Crystal & Space group & Case & Theory & Remark & Result & experimental value \\
\hline
AgCr₂O₈Sc & I4̄m2 & at 7.5 GPa & mBJ & - & theoretical direct gap E_g,dir 0.767 eV & - \\
CGe₃Si₆ & Cm & +3% uniaxial strain parallel to [001] & r²SCAN & - & theoretical direct gap E_g,dir 0.587 eV & - \\
tetragonal OPb & - & - & GW (G0W0@r2SCAN) & - & theoretical direct gap E_g,dir 2.590 eV & smallest direct gap = 2.84 eV (300 K, optical absorption) \\
K₂SeSnTe₃Zn & Cm & - & HSE06 & - & theoretical direct gap E_g,dir 0.841 eV & - \\
AuCsSe₂Zn & Cmme & [001]–[100] shear strain: +1.12% & AM05 & - & theoretical direct gap E_g,dir 1.842 eV & - \\
Al₂BrClS₂ & Cm & (010) biaxial strain, ε_∥ = +2.4%, ε_⊥ = 0 & HISS & - & theoretical direct gap E_g,dir 5.020 eV & - \\
BeCuGaS3 & Cm & on the lattice of BeCuGaSe3 & revPBE0+SOC & - & theoretical direct gap E_g,dir 2.646 eV & - \\
F₆HgRb₂Zn & Fm3̄m & - & DD-RSH-CAM & - & theoretical direct gap E_g,dir 6.870 eV & - \\
Br₆CdPbTl₂ & R3 & at the lattice parameters of Tl₂SrPbBr₆ & BLYP & - & theoretical direct gap E_g,dir 2.245 eV & - \\
Ba₃Lu₄O₉ & R3 & - & DD-r2SCANH & - & theoretical direct gap E_g,dir 6.054 eV & band gap = 5.64 eV (powder, diffuse reflectance) \\
Cs2AgBr & P4/mmm & - & TPSS & - & theoretical direct gap E_g,dir 1.619 eV & - \\
AlLaLi₂O₄ & I4̄2m & - & HSE06 & - & theoretical direct gap E_g,dir 6.776 eV & - \\
AlInLi₂Se₄ & I4̄ & - & optB86b-vdW & - & theoretical direct gap E_g,dir 2.189 eV & - \\
SnPtO4 & P2/m & - & MGGAC & - & theoretical direct gap E_g,dir 0.909 eV & - \\
BBr₃ & P6₃/m & at 2 GPa & HSE06+D3 & - & theoretical direct gap E_g,dir 5.028 eV & - \\
As₂Fr₄Zn & R3̄m & - & HSE06 & - & theoretical direct gap E_g,dir 1.073 eV & - \\
KMgRhCl6 & P312 & - & HSE06 & - & theoretical direct gap E_g,dir 3.618 eV & - \\
O₈Se₃Te & Ama2 & uniaxially strained by -3% along [010], zero transverse strain & DSH & - & theoretical direct gap E_g,dir 5.957 eV & - \\
CdHgSe2 & R3m & - & HSE06 & - & theoretical direct gap E_g,dir 0.518 eV & - \\
CdGa₂N₈P₂Zn₃ & P1 & - & r2SCAN+SOC & - & theoretical direct gap E_g,dir 2.119 eV & - \\
Br₂CdI₂Pb & C2/m & - & r2SCAN+rVV10 & - & theoretical direct gap E_g,dir 3.225 eV & - \\
HfZr2GeO8 & Cmm2 & - & LC-ωPBE & - & theoretical direct gap E_g,dir 9.679 eV & - \\
AsGa₄PSb₂ & R3m & - & HISS & doubtful & theoretical direct gap E_g,dir 0.421 eV & - \\
Cs4Au2BiSb & Amm2 & - & HSE06 & - & theoretical direct gap E_g,dir 1.515 eV; m_h* (harmonic average over directions) 1.266 m₀; shear modulus (VRH average) 4.33 GPa; Hill-averaged Young's modulus 11.65 GPa; ν (Hill average) 0.346; longitudinal wave speed c_L in a polycrystal 1.765 km s⁻¹ & - \\